DFT results

| formula | space group | system | functional | remark | compression modulus [GPa] | expt. |
|---|---|---|---|---|---|---|
| KLi<sub>6</sub>AsO<sub>6</sub> | R-3m | - | PET-OMAD-S (machine-learned potential) | - | 93 | - |
| SnAsS<sub>3</sub> | R-3 | - | optB88-vdW | - | 26 | - |
| TaNiRhZn | I-4m2 | - | SevenNet-l3i5 (machine-learned potential) | doubtful: it relaxed to a cell whose proportions differ from the given one's by over 8% | 195 | - |
| HfAlSi | Fdd2 | - | DFT (PBEsol) | - | 124 | - |
| Cs<sub>2</sub>Na<sub>3</sub>LiBiAs | Pm | - | DFT (LDA) | - | 16 | - |
| Ru6GeSi2 | P-6 | - | DFT (PBEsol) | - | 258 | - |
| Na2LiWO3F3 | R3 | - | PET-OMAD-S (machine-learned potential) | - | 49 | - |
| NbGeP | P4/nmm | - | hybrid DFT (HSE06) | - | 172 | - |
| Mg<sub>7</sub>Se<sub>3</sub>Te<sub>4</sub> | R3m | - | PET-MAD-S 1.6 (machine-learned potential) | - | 40 | - |
| arsenopyrite iron sulfarsenide | - | pressure: 4.5 GPa | PET-OMAD-S (machine-learned potential) | - | 169 | FeAsS (P21/c): bulk modulus = 123 GPa (powder, synchrotron X-ray diffraction in a diamond anvil cell to 28.2 GPa) |
| La<sub>2</sub>Co<sub>4</sub>Si<sub>3</sub>Ge | Amm2 | - | DFT (PBEsol) | doubtful: it relaxed to a cell whose proportions differ from the given one's by over 8% | 129 | - |
| SrPH | R3m | - | DFT (PBEsol) | - | 41 | - |